With PBE, we obtain for B2 CoAl (Pm-3m) a ν (Hill average) of 0.246, a longitudinal wave speed c_L in a polycrystal of 7.282 km/s, a transverse sound velocity v_t of the polycrystalline aggregate of 4.228 km/s and a θ_D from elastic constants of 616.0 K. As measured, it has a Debye temperature of 630 K (calorimetric, adiabatic low-temperature calorimetry).
Calculations on pyrochlore AgSbO3 with r²SCAN yield a ν (Hill average) of 0.285, a longitudinal wave speed c_L in a polycrystal of 6.050 km/s, a transverse sound velocity v_t of the polycrystalline aggregate of 3.315 km/s and a θ_D from elastic constants of 461.0 K.
Calculations on zinc-blende GaAs (F-43m) with rSCAN yield a ν (Hill average) of 0.252, a Vickers hardness H_V from an empirical formula of 6.655 GPa, a longitudinal wave speed c_L in a polycrystal of 5.018 km/s, a transverse sound velocity v_t of the polycrystalline aggregate of 2.888 km/s and a θ_D from elastic constants of 337.1 K. In the lab, it shows a Poisson's ratio of 0.29 (sphalerite), a microindentation hardness of 721 kgf/mm², or 7.07 GPa, a longitudinal speed of sound of 5.09 km/s (298 K), a transverse speed of sound of 3.35 km/s (300 K) and a Debye temperature of 345 K (cubic, 300 K).
With r²SCAN, we obtain for AuCu3-type YIn3 (Pm-3m) a ν (Hill average) of 0.294, a longitudinal wave speed c_L in a polycrystal of 3.674 km/s, a transverse sound velocity v_t of the polycrystalline aggregate of 1.984 km/s and a θ_D from elastic constants of 226.7 K.
Calculations on NbN (Fm-3m) (on the lattice of ZrN) with AM05 yield a ν (Hill average) of 0.291, a longitudinal wave speed c_L in a polycrystal of 6.426 km/s, a transverse sound velocity v_t of the polycrystalline aggregate of 3.490 km/s and a θ_D from elastic constants of 509.5 K. In the lab, unstrained NbN (Fm-3m) shows a Poisson's ratio of 0.26 (sound velocity) and a Debye temperature of 363 K (calorimetric, heat capacity). In the lab, unstrained NbN (hexagonal epsilon-NbN, P63/mmc) shows a longitudinal speed of sound of 8.77 km/s (ceramic, 300 K, ultrasonic interferometry) and a transverse speed of sound of 4.91 km/s (ceramic, 300 K, ultrasonic interferometry).
Calculations on zinc-blende InP (F-43m) with AM05 yield a ν (Hill average) of 0.280, a Vickers hardness H_V from an empirical formula of 5.030 GPa, a longitudinal wave speed c_L in a polycrystal of 4.820 km/s, a transverse sound velocity v_t of the polycrystalline aggregate of 2.665 km/s and a θ_D from elastic constants of 299.1 K. As measured, InP (F-43m) has a Poisson's ratio of 0.369 (zincblende, single crystal, 300 K, stress and transverse strain within {111} plane, from measured elastic constants, ultrasonic wave velocities), a microindentation hardness of 4.1 GPa, a longitudinal speed of sound of 5.16 km/s, a transverse speed of sound of 3.1 km/s and a Debye temperature of 420 K.
Calculations on Ba2TaTiO6 (Fm-3m) with PBEsol yield a ν (Hill average) of 0.252, a longitudinal wave speed c_L in a polycrystal of 6.532 km/s, a transverse sound velocity v_t of the polycrystalline aggregate of 3.761 km/s and a θ_D from elastic constants of 526.5 K.
Calculations on rock-salt HfC with PBE yield a ν (Hill average) of 0.191, a longitudinal wave speed c_L in a polycrystal of 6.210 km/s, a transverse sound velocity v_t of the polycrystalline aggregate of 3.837 km/s and a θ_D from elastic constants of 543.2 K. Experiment gives HfC (Fm-3m) a Poisson's ratio of 0.166 (ceramic) and a Debye temperature of 461 K (NaCl type, 298 K, diffraction, X-ray Debye-Waller factors).
With PBEsol, we obtain for sulvanite-type Cu3TaS4 (P-43m) (on the lattice of Cu3TaSe4) a ν (Hill average) of 0.183, a longitudinal wave speed c_L in a polycrystal of 3.583 km/s, a transverse sound velocity v_t of the polycrystalline aggregate of 2.231 km/s and a θ_D from elastic constants of 261.5 K.
Calculations on Cs2SiF6 (Fm-3m) with PBE+D3 yield a ν (Hill average) of 0.359, a longitudinal wave speed c_L in a polycrystal of 2.787 km/s, a transverse sound velocity v_t of the polycrystalline aggregate of 1.307 km/s and a θ_D from elastic constants of 162.8 K.
With PBE, we obtain for rock-salt YN (Fm-3m) a ν (Hill average) of 0.197, a longitudinal wave speed c_L in a polycrystal of 7.436 km/s, a transverse sound velocity v_t of the polycrystalline aggregate of 4.568 km/s and a θ_D from elastic constants of 612.1 K.
With r²SCAN, we obtain for L12 AuCu3 (Pm-3m) (on the lattice of PdCu3) a ν (Hill average) of 0.359, a longitudinal wave speed c_L in a polycrystal of 4.740 km/s, a transverse sound velocity v_t of the polycrystalline aggregate of 2.225 km/s and a θ_D from elastic constants of 321.8 K. Experiment gives unstrained AuCu3 (Pm-3m) a Debye temperature of 284 K.
Calculations on Cs2AgYCl6 (Fm-3m) with PBEsol yield a ν (Hill average) of 0.380 and a longitudinal wave speed c_L in a polycrystal of 3.167 km/s.
Calculations on B1 PbS with rev-vdW-DF2 yield a ν (Hill average) of 0.265, a longitudinal wave speed c_L in a polycrystal of 3.633 km/s, a transverse sound velocity v_t of the polycrystalline aggregate of 2.056 km/s and a θ_D from elastic constants of 228.3 K. Experimentally, it has a Poisson's ratio of 0.28 (galena, isotropic mean value for mineral), a longitudinal speed of sound of 3.77 km/s (galena), a transverse speed of sound of 1910 m/s (NaCl type) and a Debye temperature of 227 K (200 K, calorimetric).
Calculations on cubic AlSb (on the lattice of GaSb) with PBEsol yield a ν (Hill average) of 0.289, a longitudinal wave speed c_L in a polycrystal of 4.760 km/s, a transverse sound velocity v_t of the polycrystalline aggregate of 2.595 km/s and a θ_D from elastic constants of 282.0 K. Measurements on unstrained AlSb (F-43m) find a Poisson's ratio of 0.268 (isotropic average of measured elastic constants), a longitudinal speed of sound of 4.91 km/s and a transverse speed of sound of 2.84 km/s. Measurements on unstrained AlSb (zincblende, F-43m) find a Debye temperature of 292 K (300 K).
Calculations on cubic CaMoO3 with PBE yield a ν (Hill average) of 0.347, a longitudinal wave speed c_L in a polycrystal of 7.403 km/s, a transverse sound velocity v_t of the polycrystalline aggregate of 3.584 km/s and a θ_D from elastic constants of 519.0 K.